Calculated properties

WC gives rhombohedral CaPdCuZn (space group R3m, no. 160) a DOS near E$_F$ (about ±0.2 eV) of 0.409 states/eV per atom and a mean Fermi velocity ⟨v$_F$⟩ of 7.673 10⁵ m/s.
vdW-DF2 predicts that tetragonal ordered MgSe$_{0.5}$Te$_{0.5}$ (space group P4/mmm, no. 123) (remark: without LO-TO splitting) has a highest-frequency Γ mode without LO–TO splitting of 226 cm⁻¹.
HSE12s+SOC predicts that Ti3Si4C7 (space group R3m) has a theoretical E$_g$ of 1.5 eV.
MACE-MPA-0 (machine-learned potential) predicts that tetragonal TaIrAuNi (space group I$\bar{4}$m2, no. 119) has a V/N of 15 Å³/atom.
DFT (PBEsol) gives monoclinic Cs$_2$Rb$_4$OTe$_2$ (space group C2/m, no. 12) a ΔE$_f$ of -1.0 eV per atom.
PET-OMat-S (machine-learned potential) predicts that cubic LiTaPtZn (space group F$\bar{4}$3m, no. 216) has a minimum optical phonon frequency ω$_{min}$ at the Γ point (imaginary modes negative) of 155.3 cm⁻¹, an average lattice thermal conductivity at 300 K of 12.90 W/m-K and an average κ$_L$ at 300 K (isotopically pure) of 13.30 W/m-K.
r2SCAN+rVV10 predicts that Y2Ni2Te (space group P-6m2) has a V/N of 22 Å³/atom.
r2SCAN meta-GGA predicts that rhombohedral Al$_4$C$_3$ (under biaxial strain of -1% in the (10$\bar{1}$0) plane) (remark: without LO-TO splitting) has a highest-frequency Γ mode without LO–TO splitting of 912 cm⁻¹. Experiment gives unstrained Al4C3 (R-3m) a highest zone-centre phonon of 864.4 cm⁻¹ (powder, Raman).
DFT-LDA predicts that Zr3Pb (space group P63/mmc) has a V/N of 22 Å³/atom.
DFT (PBEsol) predicts that Au2GeS3 (space group Cmc21) has a V/N of 24 Å³/atom.
HSE06 hybrid DFT predicts that tetragonal CsRbLi$_2$S$_2$ (space group P4mm, no. 99) has a minimum optical phonon frequency ω$_{min}$ at the Γ point (imaginary modes negative) of 63.63 cm⁻¹.
Hartree-Fock gives rhombohedral KCd$_2$BO$_3$BrCl (space group R3, no. 146) a minimum optical phonon frequency ω$_{min}$ at the Γ point (imaginary modes negative) of 30.09 cm⁻¹.
PBEsol+D3 gives monoclinic K$_2$CdBr$_3$Cl (space group Cm, no. 8) (remark: doubtful: it includes the strain energy of another functional's geometry) a ΔE$_f$ of -1.6 eV per atom.
rSCAN predicts that tetragonal HfTiMoPd (space group P4mm, no. 99) has a DOS near E$_F$ (about ±0.2 eV) of 0.640 states/eV per atom and a mean Fermi velocity ⟨v$_F$⟩ of 3.884 10⁵ m/s.
DFT (PBEsol) gives monoclinic BaV$_2$O$_6$ (space group C2/m, no. 12) a minimum optical phonon frequency ω$_{min}$ at the Γ point (imaginary modes negative) of 68.54 cm⁻¹.
PET-OMat-S (machine-learned potential) gives hexagonal Ta$_2$RuN (space group P$\bar{6}$m2, no. 187) an arithmetic mean of the Voigt and Reuss shear moduli of 88.66 GPa, a polycrystalline Young's modulus (Hill) of 238.7 GPa, an elastic stiffness c11 of 402.1 GPa, an elastic stiffness c12 of 165.3 GPa, an elastic stiffness c13 of 162.3 GPa and an elastic stiffness c33 of 565.3 GPa.